compound  symmetry  system  theory  remark  result  experimental value
trigonal BaSr₂ZrAl₂O₉  P3̄m1  (0001) plane strained biaxially by +0.5%  r2SCAN meta-GGA  without LO-TO splitting  top zone-centre optical mode 767 1/cm  -
monoclinic HfZrTiS₆  Cm  -  rVV10  -  ΔEf -1.60 eV atom⁻¹  -
CaSc2HfO6  R-3  -  BLYP  -  computed lowest direct band-gap energy E_dir 4.451 eV  -
TiBr2Cl  P1  -  r2SCAN+D3(BJ)  -  theoretical density 3.822 g/cc; average nearest-neighbour interatomic distance 2.478 Å; lattice parameter a 6.244 Å; cell parameter along the b axis 6.296 Å; cell parameter along the c axis 7.153 Å; mean bond length between the Ti site and its 6 nearest neighbours 2.526 Å  -
tetragonal Li₇O₂Cl₃  I4/mmm  -  DD-r2SCANH  -  computed electronic band gap 8.40 eV  -
trigonal ZrHf₂S₂Se₄  P3̄m1  -  rVV10  -  directionally averaged hole effective mass (harmonic mean) 0.264 m0; Hill shear modulus 23.41 GPa; Hill-averaged Young's modulus 57.99 GPa; elastic stiffness coefficient c11 118.2 GPa; elastic stiffness coefficient c12 25.10 GPa  -
tetragonal Au₂HgPbTe₄  I4̄2m  -  MACE-MPA-0 (machine-learned potential)  -  Hill shear modulus 6.64 GPa; Hill-averaged Young's modulus 18.69 GPa; elastic stiffness coefficient c11 38.94 GPa; elastic stiffness coefficient c12 30.78 GPa; elastic stiffness coefficient c13 31.35 GPa; elastic stiffness coefficient c33 40.90 GPa  -
LiAgS  Cmme  -  MACE-MPA-0 (machine-learned potential)  without LO-TO splitting  top zone-centre optical mode 335 1/cm  -
cubic Ba₂IrNiO₆  Fm3̄m  -  HSE06 hybrid DFT  -  largest local magnetic moment (spin contribution) 1.791 μ_B  -
Ta2NbWMo2  Cmmm  -  LDA+SOC  -  electronic DOS in a window of about ±0.2 eV centered on the Fermi energy 0.608 states/eV per atom  -
orthorhombic TiNbB₄  Pmmm  1:1 superlattice  r2SCAN meta-GGA  -  electron-phonon interaction constant lambda 0.320; mean free path of electrons at room temperature 15.22 nm  -
cubic Sr₃PBr₃  Pm3̄m  -  r2SCAN meta-GGA  -  directionally averaged hole effective mass (harmonic mean) 0.450 m0  -
cubic HfPtSi  F4̄3m  -  DFT-LDA  -  directionally averaged hole effective mass (harmonic mean) 0.451 m0; ΔE relative to Pnma 120.4 meV/atom  -
tetragonal Mg₄AuCu  I422  -  DFT-LDA  doubtful: it includes the strain energy of another functional's geometry  ΔEf -0.30 eV atom⁻¹  -
wurtzite zinc oxide  -  -  DFT (PBEsol)  without LO-TO splitting  top zone-centre optical mode 532 1/cm  highest zone-centre phonon 552 cm⁻¹ (the silent B1 mode, at 10 K, by inelastic neutron scattering, on a single crystal)
cubic vacancy-ordered double perovskite rubidium hexaiodotellurate  -  lattice parameters set to Cs₂TeI₆ values  DFT (PBEsol)  -  one-third of the trace of the high-frequency dielectric tensor 5.741; direction-averaged n(0) 2.396; signed birefringence (nε − nω) 0.000  -
RbO2Cl  Cmcm  -  DFT (PBEsol)  -  mean atomic volume 20.0 Å³/atom  -
Tl2HSBr  P21/m  +2% uniaxial strain along [100], other dimensions held  r2SCAN meta-GGA  without LO-TO splitting  top zone-centre optical mode 2622 1/cm  -
orthorhombic TaW₃  Cmcm  -  DFT (PBEsol)  -  intrinsic resistivity at 300 K 4.1 uOhm cm  -
monoclinic CuAgGa₂Br₈  C2  -  DFT (PBEsol)  -  bulk elastic modulus 8 GPa  -
MnFeZn4  P4/mmm  +1.6% uniaxial strain along [100]  r2SCAN meta-GGA  -  lowest zone-center optical phonon frequency (negative if imaginary) 87.05 1/cm  -
monoclinic Au₅BiF₈  C2/m  -  WC  -  ΔEf -0.88 eV atom⁻¹  -
tetragonal TaVPd₂Al₂  P4̄m2  -  r2SCAN meta-GGA  without LO-TO splitting  top zone-centre optical mode 325 1/cm  -
orthorhombic GaAl₂P₂N  Imm2  -  r2SCAN meta-GGA  -  directionally averaged hole effective mass (harmonic mean) 0.353 m0; Hill shear modulus 63.30 GPa; Hill-averaged Young's modulus 159.8 GPa; Poisson's ratio (Voigt–Reuss–Hill average) 0.262; Vickers hardness (empirical model) 9.558 GPa  -
orthorhombic Cu₂SnS₂Se  Cmc2₁  -  HSE06 hybrid DFT  -  computed lowest direct band-gap energy E_dir 0.610 eV  -
cubic SrAg₅  F4̄3m  -  SCAN  -  electronic DOS in a window of about ±0.2 eV centered on the Fermi energy 0.456 states/eV per atom  -
rhombohedral Al₄P₃As  R3m  -  GFN1-xTB (tight binding)  -  lowest zone-center optical phonon frequency (negative if imaginary) 55.47 1/cm  -
tetragonal silicon disulfide  -  (001) plane strained biaxially by -0.8%  PBE0-1/3  -  computed lowest direct band-gap energy E_dir 5.621 eV; E(ε) − E(0) 0.333 meV/atom; ⟨σ∥⟩ (tension positive) -0.232 GPa  -
Y3AlN  Pm-3m  +0.8% biaxial strain in the (111) plane  r2SCAN+rVV10  -  mean atomic volume 21.8 Å³/atom  -
orthorhombic Cs₂CaSe₂  Ibam  -  HSE06 hybrid DFT  -  computed electronic band gap 3.09 eV  -
AlBP2  P3m1  at 10 GPa  PBEsol+D3(BJ)  -  mean atomic volume 14.2 Å³/atom  -
orthorhombic WAlSe₄  Cmmm  -  r2SCAN meta-GGA  without LO-TO splitting  top zone-centre optical mode 354 1/cm  -